Simulation summary

CrHF₂ in C2/c, monoclinic by r2SCAN+U -> computed minimum direct band gap 2.55 eV
Li2SrSiS4 in I-42m by HSE -> computed minimum direct band gap 3.76 eV [measured: band gap 3.94 eV (tetragonal)]
Co₂WCl₇ in P2/c, monoclinic by r2SCAN+U -> computed minimum direct band gap 2.63 eV
RbLiWO₄ in F-43m, cubic by r2SCANh -> computed minimum direct band gap 5.54 eV, density 3.84 g/cm3, E_hull (compound itself excluded from the hull) 37 meV/atom
C5H4OS2 in P-1 by r2SCAN+D4 -> computed minimum direct band gap 2.60 eV
TlAuI₄ in P2₁/c, monoclinic by r2SCAN+rVV10 -> computed minimum direct band gap 1.06 eV
Cs2CoMnF6 in I4/mmm by r2SCAN+rVV10 -> computed minimum direct band gap 1.57 eV
Cs2HfTe2Se in C2221 by HSE -> computed minimum direct band gap 2.03 eV
BaSrTi₂O₆ in P4mm, tetragonal by r²SCAN -> computed minimum direct band gap 2.31 eV [measured: BaSrTi2O6 (alloy, Pm-3m): smallest direct gap 3.96 eV (film, optical transmittance)]
CrTiCl₆ in R3, rhombohedral by r2SCAN+U -> computed minimum direct band gap 1.54 eV
LaIrH₆ in F-43m, cubic by HSE -> computed minimum direct band gap 4.63 eV
ScTeBr in R3m, rhombohedral by HSE -> computed minimum direct band gap 2.53 eV
BeAl₂S₄ in Fd-3m, cubic by HSE -> computed minimum direct band gap 3.20 eV
KLu(CO₃)₂ in C2/c, monoclinic by PBE0 -> computed minimum direct band gap 7.19 eV, density 4.33 g/cm3, E_hull (compound itself excluded from the hull) -47 meV/atom
GaO(OH) in Pca21 by HSE -> computed minimum direct band gap 5.21 eV [measured: GaO(OH) (Pnma): band gap 4.9 eV (nanostructure, UV-vis absorption)]
ZnCoVO4 in Imma by r2SCAN+U -> computed minimum direct band gap 1.31 eV
GeSe2 in Fdd2 by HSEsol -> computed minimum direct band gap 2.53 eV, density 4.36 g/cm3, E_hull (compound itself excluded from the hull) 5 meV/atom [measured: GeSe2 (P21/c): band gap 2.5 eV (crystalline); GeSe2 (amorphous): density 4.16 g/cm³ (293 K)]
TiVO₄ in Cmmm, orthorhombic by r2SCAN+U -> computed minimum direct band gap 1.18 eV
Mg₂MnReO₆ in R3, rhombohedral by r²SCAN -> computed minimum direct band gap 0.42 eV
Fe5Ti9O26 in P-1 by r2SCAN+U -> computed minimum direct band gap 0.60 eV
Sr₂FeCuAs₂F₂ in Pccm, orthorhombic by r²SCAN -> computed minimum direct band gap 0.63 eV
HfGeF₈ in P4₂/m, tetragonal by HSE -> computed minimum direct band gap 8.73 eV
Hg₃TeS₂ in C2, monoclinic by HSE -> computed minimum direct band gap 1.38 eV
Rb₂CuGaBr₆ in Fm-3m, cubic by HSEsol -> computed minimum direct band gap 0.31 eV, density 4.69 g/cm3, E_hull (compound itself excluded from the hull) 105 meV/atom
BAsO₃ in R3, rhombohedral by r²SCAN -> computed minimum direct band gap 5.28 eV
ZnMoN2 in P63mc by HSE -> computed minimum direct band gap 2.04 eV
Ca₂RuH₆ in Fm-3m, cubic by HSE -> computed minimum direct band gap 3.91 eV
Hg₂MoO₄ in P2/c, monoclinic by HSE -> computed minimum direct band gap 3.16 eV
LiLu₂SbO₆ in P1, triclinic by HSE -> computed minimum direct band gap 5.35 eV, density 7.36 g/cm3, E_hull (compound itself excluded from the hull) 32 meV/atom
RbTlBr₃ in C2/m, monoclinic by HSE -> computed minimum direct band gap 2.65 eV
RuPSe in P2₁/c, monoclinic by HSE -> computed minimum direct band gap 1.50 eV
Tl₂SeCl₄ in P4/mmm, tetragonal by HSE -> computed minimum direct band gap 2.72 eV